DFT results

- minrecordite ZnCaC2O6: PBE (remark: doubtful: it includes the strain energy of another functional's geometry) ΔHf -1.85 eV/atom
- Zr-Pt-Ni compound Zr2PtNi (P4/mmm): PET-OMat-S (machine-learned potential) ΔHf -0.64 eV/atom
- ordered Mg0.75Zn0.25O (Cmmm): PBE ΔHf -2.34 eV/atom
- tantalum hafnium silicide (TaHf7Si8) (Pmmm): PET-OMAD-S (machine-learned potential) ΔHf -0.50 eV/atom
- WS3 (Imma): PBEsol ΔHf -0.30 eV/atom
- InGaSe2 (P-6m2): AM05 (remark: doubtful: it includes the strain energy of another functional's geometry) ΔHf -0.54 eV/atom
- lithium manganese iridium oxide (LiMnIrO4) (Imma): PBE+U ΔHf -1.74 eV/atom
- scandium lutetium aluminum oxide (Sc2LuAlO6) (P-6m2): MACE-MPA-0 (machine-learned potential) ΔHf -3.44 eV/atom
- magnesium cobalt antimonide (Mg5Co9Sb7) (P-6): r2SCAN (remark: doubtful: it includes the strain energy of another functional's geometry) ΔHf 0.05 eV/atom
- ZrTe2 (P63/mmc): PBE+D3(BJ) ΔHf -0.77 eV/atom; vs observed: ZrTe2 (P-3m1): formation enthalpy = -294.1 kJ/mol (powder, 298.15 K, fluorine combustion calorimetry)
- lithium scandium tantalum sulfide (LiScTaS4) (P2/m): PBE (remark: doubtful: it includes the strain energy of another functional's geometry) ΔHf -1.43 eV/atom
- vanadium nitride (V2N) (I4_1/amd): PBE+rVV10L (remark: doubtful: it includes the strain energy of another functional's geometry) ΔHf -0.91 eV/atom; vs observed: V2N (P-31m): formation enthalpy = -264.5 kJ/mol (298 K)
- BaCaTi2O6 (Imm2): PBEsol ΔHf -3.21 eV/atom
- scandium indium gallium nitride (Sc3In2GaN6) (R3): PBE ΔHf -0.84 eV/atom
- hafnium nitride (Hf3N4) (I-43d): PBE ΔHf -1.39 eV/atom
- CsNiSn3O8 (Cm): PBE+U ΔHf -1.84 eV/atom
- NbTaCN (P3m1): PET-OMat-S (machine-learned potential) ΔHf -0.40 eV/atom
- indium cobalt antimonide (InCo2Sb) (P-6m2): r2SCAN (remark: doubtful: it includes the strain energy of another functional's geometry) ΔHf 0.08 eV/atom
- BePbSSe (Pmm2): PET-OMat-S (machine-learned potential) ΔHf -0.46 eV/atom
- iron nickel boride (Fe3NiB2) (Fmm2): AM05 (remark: doubtful: it includes the strain energy of another functional's geometry) ΔHf -0.37 eV/atom
- ZrSiO4 (P-4m2): PBE (remark: doubtful: it includes the strain energy of another functional's geometry) ΔHf -2.52 eV/atom; vs observed: ZrSiO4 (phase not stated): formation enthalpy = -2033.4 kJ/mol, or -3.5125 eV/atom (298 K)
- Zn2SSe (P-4m2): PBEsol+D3(BJ) ΔHf -0.73 eV/atom
- sodium silver mercury oxide (NaAgHgO2) (I4mm): MACE-MPA-0 (machine-learned potential) ΔHf -0.68 eV/atom
- Fe-Ni compound FeNi2 (Cmcm): LAK (remark: doubtful: it includes the strain energy of another functional's geometry) ΔHf -0.09 eV/atom
- ScI3O9 (P6_3): PBEsol ΔHf -1.08 eV/atom
- tantalum vanadium molybdenum carbide (TaVMoC3) (P3m1): r2SCAN ΔHf -0.39 eV/atom
- strontium lead titanium oxide (SrPbTi2O6) (Pmm2): LAK (remark: doubtful: it includes the strain energy of another functional's geometry) ΔHf -3.08 eV/atom
- Ru-Co-Ni-Al compound RuCoNi3Al5 (Amm2): LDA (remark: doubtful: it includes the strain energy of another functional's geometry) ΔHf -0.68 eV/atom
- scandium aluminum oxide (ScAlO3) (R3c): revPBE (remark: doubtful: it includes the strain energy of another functional's geometry) ΔHf -3.01 eV/atom
- hafnium zirconium chromium fluoride (HfZr2CrF12) (R-3m): PBEsol ΔHf -3.23 eV/atom
- Mn-Fe-Ni compound MnFeNi6 (P4/mmm): LAK (remark: doubtful: it includes the strain energy of another functional's geometry) ΔHf -0.18 eV/atom
- HfZr2TiN4 (Pmm2): LDA (remark: doubtful: it includes the strain energy of another functional's geometry) ΔHf -2.40 eV/atom